Q: What does rVV10 give for C₃₂H₃₄N₂O₂S₂ (space group P-1, #2) (remark: doubtful: the cell isn't fully relaxed)?
A: The volume is 8.9 Å^3/atom.
Measurements on it find a volume of 9.44 Å³/atom (173 K, diffraction).

Task: estimate the r2SCAN+SOC result for UReB₃ (space group P6₃/mmc, #194) (uniaxial strain ε = +2.4% along [11-20]).
Answer: volume 11.5 Å^3/atom
In the lab, unstrained UReB3 (P63/mmc) shows a volume of 11.40 Å³/atom (diffraction).

Q: What does DFT-PBEsol give for Mn₂RuC₆N₆ (space group P-31m, #162)?
A: The volume is 13.6 Å^3/atom.

Task: estimate the r2SCAN+D3(BJ) result for Mo₂ZrVSe₈ (space group Pmm2, #25).
Answer: volume 21.4 Å^3/atom